DFT results

| compound | symmetry | functional | calculated band gap [eV] | lab value |
|---|---|---|---|---|
| C3 Sn3 Ti2 Zr4 | C2/c | HSE06 | 0.0 | - |
| ordered Sr0.5Ca0.5ZnGe | P-3m1 | HSE06 | 0.0 | - |
| Ag5 Br8 Cu1 | I-4 | r²SCAN+rVV10 | 0.0 | - |
| Am1 Na1 O2 | I41/amd | r2SCAN | 0.0 | - |
| In1 N1 Ti1 Y2 | P4/mmm | r2SCAN | 0.0 | - |
| Ni2 Pd1 Pt9 | P4/mmm | HSE06 | 0.0 | - |
| Ba2Cu2PaS5 | C2/m | r2SCAN | 0.1 | - |
| Fe1 In1 Na2 O4 | P2/m | r²SCAN+U | 2.2 | - |
| Cl8 K1 Pu1 Sn2 | P-1 | HSE06 | 3.3 | - |
| K3 Np2 Te6 Tl1 | C2/m | HSE06 | 0.0 | - |
| CaMnO3 (calcium manganate) | Cmcm | HSE06 | 2.0 | CaMnO3 (Pnma): band gap 1.55 eV (onset of optical conductivity) |
| C12H10Br2N2Zn | P-1 | HSE06 | 2.9 | - |